First-principles data

crystal, symmetry, case, theory, remark, result, experiment
tetragonal VZrC2, P4/mmm, -, MACE-MPA-0 (machine-learned potential), -, bulk modulus B 244 GPa, -
CdI2-type hafnium diselenide, -, -, PBE+D3(BJ), doubtful: the gap is so narrow that the bands may be inverted, electron effective mass m* 0.40 mₑ, -
trigonal BiCs3SbBr9, P3m1, +2.25% shear deformation between [11-20] and [1-100], PBEsol, -, mean nearest-neighbour distance 3.000 Å; smallest first-neighbour distance of antimony 2.653 Å; maximum first-shell bond length around antimony 2.928 Å, -
titanium ditelluride, -, freestanding sheet, r2SCAN, without LO-TO splitting, highest Γ-point phonon frequency 269 1/cm, -
Mn3CrSiO7, P63, -, PBE+U, -, atomic volume 11.6 Å3/atom, -
ZrSiN2, P4/mmm, -, PET-MAD-S 1.6 (machine-learned potential), without LO-TO splitting, highest Γ-point phonon frequency 563 1/cm, -
tetragonal Al2BiScO6, P4/mmm, -, PBEsol, -, atomic volume 10.0 Å3/atom, -
rhombohedral ordered Mg0.75Zn0.25S, R-3m, -, PBEsol, -, density 3.260 g/cm^3; mean nearest-neighbour distance 2.561 Å; unit-cell parameter a 3.636 Å; c-axis lattice parameter 35.58 Å; mean distance between the sulfur site and the 6 closest atoms 2.570 Å, -
tetragonal PdCoPtMn, P4mm, -, r2SCAN, not the ground state, density of states within about 0.2 eV of the Fermi energy 0.647 states/eV per atom; average band velocity magnitude at EF 3.757 10⁵ m/s; spin polarization P close to the Fermi level -56.02 %; largest local spin magnetic moment μ_spin 3.974 μ_B, -
AuAlSTe, R3m, -, PBE, doubtful, c-axis lattice parameter 20.81 Å, -
rhombohedral InBPSb, R3m, external pressure of 3 GPa, PBEsol, -, Debye temperature from elastic constants 351.6 K, -
ZrTiO4, P-4m2, -, revTPSS, -, atomic volume 10.6 Å3/atom, -
trigonal ordered Sn0.25Si0.25Ge0.5, P3m1, (0001) in-plane biaxial strain of -0.75%, GFN1-xTB (tight binding), -, energy relative to the unstrained structure 0.842 meV per atom; average of the two in-plane principal stresses (tension taken as positive) -0.753 GPa, -
Mo, Im-3m, -, PBEsol, -, second-order elastic constant C44 106.4 GPa; Poisson's ratio (Hill) 0.307; isotropic aggregate VP 6.606 km s⁻¹; vt (polycrystal) 3.489 km s⁻¹; Debye temperature from elastic constants 466.6 K, "C44 = 110 GPa (bcc), Poisson's ratio = 0.293 (fiber), longitudinal speed of sound = 6250 m/s (298 K), transverse speed of sound = 3.35 km/s (polycrystal, 295 K), Debye temperature = 450 K (compiled low-temperature limit)"
Co, Fm-3m, -, PBEsol, -, second-order elastic constant C12 192.3 GPa; second-order elastic constant C44 166.3 GPa; largest local spin magnetic moment μ_spin 1.728 μ_B; Poisson's ratio (Hill) 0.288; isotropic aggregate VP 6.499 km s⁻¹; vt (polycrystal) 3.545 km s⁻¹, "C12 = 160 GPa (298 K), C44 = 92 GPa (298 K), Poisson's ratio = 0.337 (β (fcc), 298 K); Co (P63/mmc): longitudinal speed of sound = 5.827 km/s (298 K), transverse speed of sound = 3.04 km/s; Co (cubic close-packed (fcc), nanocrystalline, Fm-3m): ordered moment = 1.8 μB (film, 21.6 nm, for Co, 300 K, SQUID magnetometry)"
orthorhombic ordered Sn0.5Ge0.5N, Ima2, (001) in-plane biaxial strain of -1%, PBE+D3, -, directionally averaged hole effective mass (harmonic mean) 0.609 mₑ, -
Ti3Pb, P63/mmc, +1.2% biaxial strain in the (0001) plane, PBEsol, -, calculated E_gap 0.00 eV, -
B2 TiNi, -, -, r2SCAN, -, bulk modulus B 173 GPa, bulk modulus = 140 GPa (B2)
tetragonal ordered HgS0.8Te0.2, I-4m2, -, PET-OMat-S (machine-learned potential), -, lowest optical-branch frequency at the BZ center (negative for an imaginary mode) 11.86 1/cm, -
hexagonal PdCo, P-6m2, +0.75% strain applied along the [0001] axis, MACE-MPA-0 (machine-learned potential), -, energy relative to the unstrained structure 0.651 meV per atom; uniaxial stress σ (positive in tension) 2.060 GPa, -
monoclinic indium monosulfide, C2/m, (001) in-plane biaxial strain of -0.5%, r2SCAN0, -, calculated lowest direct bandgap 3.075 eV, "unstrained InS (orthorhombic, Pnnm): smallest direct gap = 2.58 eV (single crystal, 10 K, optical absorption)"
Mg3Zn5Se2Te6, R3m, -, PET-OMat-S (machine-learned potential), -, E_f -0.68 eV per atom, -
zinc-blende InP, F-43m, -, PET-MAD-S 1.6 (machine-learned potential), -, VRH shear modulus G 29.85 GPa; E_Hill 77.57 GPa; second-order elastic constant C11 89.18 GPa; second-order elastic constant C12 52.10 GPa; second-order elastic constant C44 41.07 GPa; Poisson's ratio (Hill) 0.299, "shear modulus = 34 GPa, Young's modulus = 89 GPa, C11 = 102.2 GPa (single crystal, 298 K), C12 = 57.6 GPa (single crystal, 298 K), C44 = 46 GPa (cubic ZnS structure), Poisson's ratio = 0.37 (zincblende, single crystal, 300 K, stress and strain within (111) plane, derived from measured elastic constants, ultrasound velocity)"
PtMoSe4, P-3m1, -, rev-vdW-DF2, -, E_f -0.34 eV per atom, -